Computed values

LDA (VWN) gives NiAl (space group Pmmn) a DOS within ~0.4 eV of EF of 0.444 states/eV per atom.
GGA-PBEsol gives Sn6Se2Te3S (space group C2) a lowest optical phonon frequency at Γ (imaginary shown as negative) of -36.37 cm^-1.
r2SCAN+rVV10 predicts that W (space group P6/mmm) has a V/N of 16.2 Å^3/atom. Experiment gives W (Im-3m) a volume of 15.85 Å³/atom (diffraction).
r2SCAN+rVV10 predicts that Co3PtMn4 (space group Im-3m) has a V/N of 12.4 Å^3/atom.
BEEF-vdW gives LaYSeS (space group Cm) a V/N of 25.0 Å^3/atom.
PET-MAD-S 1.6 (machine-learned potential) predicts that SrMgZnGa2 (space group I-4m2) (-0.75% biaxial strain in the (110) plane) has a V/N of 21.7 Å^3/atom.
mBEEF gives CuGeNO (space group Pmc2_1) an electron band mass of 0.49 m0.
r2SCAN+D3(BJ) gives BaSeSO6 (space group R3) a C33 of 10.51 GPa, a C44 of 2.28 GPa, a maximum zone-centre vibrational frequency of the computational cell of 1217 cm^-1, a mixing enthalpy with respect to R3 BaS2O6 and R3 BaSe2O6 of 0.677 meV/atom, a Poisson's ratio (Hill) of 0.296 and a longitudinal sound velocity vl (polycrystalline) of 2.031 km s⁻¹.